DFT results

1. La4Mn3FeSi4 (space group Pmm2): LAK DOS within ~0.4 eV of E$_{F}$ 0.788 states/eV per atom, spin polarization P close to the Fermi level -35.38 %, highest spin magnetic moment among all atomic sites 3.045 μ_B
2. SnSi$_{5}$C$_{4}$Ge$_{2}$ (space group P3m1), uniaxially strained by +2.4% along [1$\bar{1}$00], zero transverse strain: LDA DOS within ~0.4 eV of E$_{F}$ 0.153 states/eV per atom
3. Li$_{4}$Fe$_{3}$CoSe$_{8}$ (space group R$\bar{3}$m): LDA DOS within ~0.4 eV of E$_{F}$ 0.691 states/eV per atom, spin polarization P close to the Fermi level -56.99 %, highest spin magnetic moment among all atomic sites 0.951 μ_B
4. YCo$_{4}$B (space group P6/mmm): PBEsol DOS within ~0.4 eV of E$_{F}$ 1.143 states/eV per atom, spin polarization P close to the Fermi level -52.76 %, highest spin magnetic moment among all atomic sites 1.593 μ_B; vs experiment: ordered moment = 1.6 μB (powder, for Co, neutron diffraction)
5. VSi$_{5}$C$_{6}$ (space group P$\bar{4}$m2), pressure: 7.5 GPa: revTPSS DOS within ~0.4 eV of E$_{F}$ 0.168 states/eV per atom
6. Sr$_{2}$TiRuO$_{6}$ (space group P4/mbm), (001) in-plane biaxial strain of +2%: PBEsol DOS within ~0.4 eV of E$_{F}$ 0.299 states/eV per atom, spin polarization P close to the Fermi level -29.70 %, highest spin magnetic moment among all atomic sites 0.951 μ_B
7. ZrTiV$_{2}$Co$_{4}$Si$_{4}$ (space group Pm), (001) in-plane biaxial strain of -1%: PBE DOS within ~0.4 eV of E$_{F}$ 0.809 states/eV per atom, E$_{strain}$ 2.780 meV per atom, mean in-plane normal stress in the tension-positive convention -3.405 GPa
8. FePt$_{2}$Ni$_{9}$ (space group Cmmm): PBEsol DOS within ~0.4 eV of E$_{F}$ 1.275 states/eV per atom, spin polarization P close to the Fermi level -59.09 %, highest spin magnetic moment among all atomic sites 2.938 μ_B
9. MoTa$_{3}$O$_{8}$ (space group Cm), pressure: 6 GPa: LAK DOS within ~0.4 eV of E$_{F}$ 0.212 states/eV per atom
10. W$_{8}$CoCuSi$_{2}$ (space group P422): revPBE DOS within ~0.4 eV of E$_{F}$ 0.563 states/eV per atom, spin polarization P close to the Fermi level 2.48 %, highest spin magnetic moment among all atomic sites 0.375 μ_B
11. W$_{2}$SeO$_{9}$ (space group P4/mmm): r²SCAN (remark: doubtful) DOS within ~0.4 eV of E$_{F}$ 0.287 states/eV per atom
12. Ru$_{2}$CoNiSi$_{8}$ (space group P2/m): PBE DOS within ~0.4 eV of E$_{F}$ 0.386 states/eV per atom